r2SCAN gives Zr2LaNaO6 [#51] (Pmma-type order, 67% pairs of dissimilar atoms) (remark: doubtful) an electron effective mass of 0.76 m_e. PBEsol+D3(BJ) gives Na4SnO3 [Cc] (-0.8% biaxial strain in the (100) plane) an electron effective mass of 1.48 m_e. MACE-MPA-0+D3(BJ) (machine-learned potential) predicts that ordered Mg2Ge0.5Si0.5O4 [#216] has a lowest zone-centre optic mode frequency (negative when imaginary) of 197.1 cm-1. PET-OMat-S (machine-learned potential) gives NbCoNiAl [P4mm] a lowest zone-centre optic mode frequency (negative when imaginary) of 153.4 cm-1. PET-MAD-S 1.6 (machine-learned potential) gives MgSO4 [#63] an average volume per atom of 11.0 Å³/atom. When it is measured, the volume is 11.03 Å³/atom (300 K, diffraction). r2SCAN+D3(BJ) gives trigonal Se (-2% equibiaxial strain in (0001)) a calculated minimum direct energy gap of 1.004 eV. Experiment gives unstrained Se (P3221) a smallest direct gap of 1.95 eV (at an unstated temperature). PBEsol gives TaWCN [Cm] a cell parameter a of 7.609 Å, a b-axis lattice constant of 2.920 Å, a cell length c of 5.059 Å, a density ρ of 15.41 g/cc, an average nearest-neighbor distance ⟨d_NN⟩ of 2.176 Å and a conventional unit-cell parameter β of 131.5 degrees. PBEsol gives Ga2Na [#139] an E_form of -0.05 eV/atom. PBE gives Al3N2P [#44] an isotropic shear modulus μ (Hill approximation) of 82.25 GPa and an E_VRH of 206.1 GPa. PBE gives Ba3HfZr2O9 [Cmmm] (remark: doubtful: it includes the strain energy of another functional's geometry) an E_form of -3.32 eV/atom. PBE gives ordered Hf0.75Ti0.25O2 [#21] (+1% equibiaxial strain in (001)) an average volume per atom of 13.6 Å³/atom. PBEsol predicts that ordered ZnSe0.5Te0.5 [#8] has an average volume per atom of 25.1 Å³/atom. PBEsol gives ordered Si0.5Ge0.5 [#51] (-3% biaxial (010) strain at constant perpendicular cell length) a calculated E_g of 0.00 eV. In experiments on Si0.5Ge0.5 (alloy, amorphous), the optical gap is 1.43 eV (film, hydrogenated a-Si,Ge:H, about 50 at.% Ge, magnetron sputtered, Tauc plot). HSE06 predicts that CdI2-type HfSe2 (shear strain of +4.5% between the [11-20] and [0001] directions) (remark: doubtful: the step to a band edge, which was taken from another method's bands, may not hold here) has a calculated E_g of 0.94 eV. Experimentally, unstrained HfSe2 (P-3m1) has a band gap of 1.13 eV. HSE06 predicts that CaB6 [#221] (at the lattice parameters of BaB6) (remark: doubtful: the step to a band edge, which was taken from another method's bands, may not hold here) has a calculated minimum direct energy gap of 0.665 eV. In the lab, unstrained CaB6 (cubic hexaboride, Pm-3m) shows a band gap of 1.15 eV (single crystal, ARPES combined with RIXS and x-ray absorption). PET-MAD-S 1.6 (machine-learned potential) predicts that ordered BaZr0.5Ti0.5O3 [#123] (+1% equibiaxial strain in (100)) has an average volume per atom of 14.0 Å³/atom. PBEsol gives Ta4BC [#97] a density of states within about 0.4 eV of the Fermi energy of 0.433 states/eV per atom. vdW-DF-C09 predicts that AuNa2KO2 [#44] has an E_form of -0.93 eV/atom. PBEsol gives Ge5C3 [#215] (at the lattice parameters of Si5C3) a density of states within about 0.2 eV of the Fermi energy of 0.065 states/eV per atom. optB88-vdW gives ordered W0.5Mo0.5SeTe [#187] (-2.25% biaxial (0001) strain at constant perpendicular cell length) a strain energy of 14.48 meV per atom and an avg. in-plane stress (+ = tension) of -4.427 GPa. PBEsol gives W3TaCN3 [#8] a density of states within about 0.2 eV of the Fermi energy of 0.493 states/eV per atom. PBEsol gives NiFe3Si [#198] a net magnetization of 1.30 Bohr magnetons per atom. MACE-MPA-0 (machine-learned potential) gives Zn3MgB [#191] (6 GPa) an average volume per atom of 13.7 Å³/atom. r2SCAN gives B2 MgAg [#221] (remark: without LO-TO splitting) an ω_max(Γ) of 206 cm-1. Stillinger-Weber (force field) predicts that ordered CdSe0.5S0.25Te0.25 [#25] (under uniaxial strain of +1.5% in the [100] direction) has a strain energy of 1.382 meV per atom and a uniaxial stress (tension positive) of 1.056 GPa. PET-OMat-S (machine-learned potential) gives YNa3Cl6 [#225] an average volume per atom of 29.9 Å³/atom. In the lab, YNa3Cl6 (P21/c) shows a volume of 25.23 Å³/atom (293 K, diffraction). revPBE gives Ru2V3Nb3 [#160] a density of states within about 0.2 eV of the Fermi energy of 0.664 states/eV per atom. r2SCAN+D3(BJ) gives H [Cmmm] (remark: doubtful) a cell parameter a of 3.261 Å, a b-axis lattice constant of 5.363 Å and a cell length c of 3.109 Å. r2SCAN+rVV10 predicts that a 2D slab of HgGeS2 has a calculated minimum direct energy gap of 0.460 eV. HSE06@PBE gives GaAlN2 [P3m1] (+2% biaxial strain in the (0001) plane, other dimensions held) a calculated minimum direct energy gap of 3.314 eV. PBE predicts that Al4CuRh [#123] (12 GPa) has a density of states within about 0.2 eV of the Fermi energy of 0.423 states/eV per atom. LDA gives Nb3Co3Ge2Si [P-62m] a net magnetization of 0.06 Bohr magnetons per atom.